Computed values

With r²SCAN+SOC, we obtain for Al2S2Se (Cc) a direction-averaged hole mass mh (harmonic mean) of 1.653 m₀.
With DFT-PBEsol, we obtain for Ga2 Se1 Y2 (R-3m, #166) a ρ0λ along c of 23.39 10⁻¹⁶ Ω m², a Poisson's ratio (Voigt–Reuss–Hill average) of 0.220, a vL (polycrystal) of 5.005 km/s, a shear sound speed (polycrystalline) of 2.999 km/s and an elastic Debye temperature θD of 355.6 K.
Calculations on β-GaS (+0.75% uniaxial deformation along [0001]) with r²SCAN+D3(BJ) yield an average lattice thermal conductivity at 300 K of 27.08 W m⁻¹ K⁻¹, a lattice thermal conductivity perpendicular to the c axis at 300 K of 39.85 W m⁻¹ K⁻¹, a lattice thermal conductivity κL along c at 300 K of 1.550 W m⁻¹ K⁻¹ and an orientation-averaged phonon thermal conductivity at 300 K for isotopically pure material of 29.27 W m⁻¹ K⁻¹. Measurements on unstrained GaS (P63/mmc) find a thermal conductivity of 10 W/(m K) (single crystal, in the basal plane, 295 K, steady-state heat flow).
With DFT (LDA), we obtain for Al1 Ca3 O1 (Pm-3m, #221) (+1% uniaxial deformation along [110]) (remark: doubtful: the k-mesh, or the interpolation on it, may be too coarse) a mean atomic volume of 21.5 Å³ per atom.
Calculations on Ag1 Ba1 Na1 S2 Sn1 Te2 (C2, #5) with DFT-r2SCAN yield a mean atomic volume of 30.1 Å³ per atom.
Calculations on Au4 Ti1 (I4/m, #87) with HISS+SOC yield a mean atomic volume of 16.6 Å³ per atom.
Calculations on Lu3 S1 Sb2 (P-3m1, #164) with DFT-r2SCAN yield a mean atomic volume of 25.0 Å³ per atom.
With DFT-r2SCAN, we obtain for Hg1 Rb2 Te1 (Fm-3m, #225) a mean atomic volume of 40.1 Å³ per atom.
With evGW0@r²SCAN, we obtain for Ag2Ga2SeSTe2 (C2) a theoretical lowest direct bandgap of 1.454 eV.
Calculations on Li3 Se2 Ta1 Te2 (Cmm2, #35) with GAM yield a theoretical Eg of 1.98 eV.
Calculations on In1 Ni1 Ru1 Zr1 (F-43m, #216) with MACE-MPA-0 (machine-learned potential) (remark: without LO-TO splitting) yield a highest optical phonon frequency at Γ of 175 1/cm.
Calculations on Co3 Cu1 Nb1 Ta1 (R3m, #160) (+3% biaxial strain parallel to (0001)) with HSE12s yield a mean atomic volume of 13.3 Å³ per atom.
Calculations on B2 RhGa with HISS yield a mean atomic volume of 13.3 Å³ per atom. When it is measured, the volume is 13.55 Å³/atom (diffraction).
With DFT (LDA), we obtain for Al1 Bi2 O6 Sc1 (R3, #146) a conduction-band effective mass of 0.55 m₀.
With DFT-r2SCAN, we obtain for La2Rh (R-3m) (-2.4% biaxial strain in the (0001) plane, other dimensions held) a ⟨dNN⟩ of 2.846 Å, a shortest center-to-vertex distance in the Rh coordination polyhedron of 2.846 Å and a distance from rhodium to the furthest atom in its first coordination sphere of 2.846 Å.
With DFT-PBEsol, we obtain for B8 BaO an elastic stiffness constant C33 of 172.3 GPa, an elastic stiffness constant C44 of 25.26 GPa, a Poisson's ratio (Voigt–Reuss–Hill average) of 0.326, a vL (polycrystal) of 4.266 km/s, a shear sound speed (polycrystalline) of 2.167 km/s and an elastic Debye temperature θD of 267.0 K. In experiments on BaO (rock salt, Fm-3m), the Poisson's ratio is 0.297 (298 K, adiabatic, Hill average of single-crystal constants, ultrasonic pulse), the longitudinal speed of sound is 4.528 km/s (296 K, adiabatic, Hill average of single-crystal constants, ultrasonic pulse), the transverse speed of sound is 2.43 km/s (298 K, adiabatic, Hill average of single-crystal constants, ultrasonic pulse) and the Debye temperature is 291.6 K (298 K, from elastic constants, Hill average of single-crystal constants).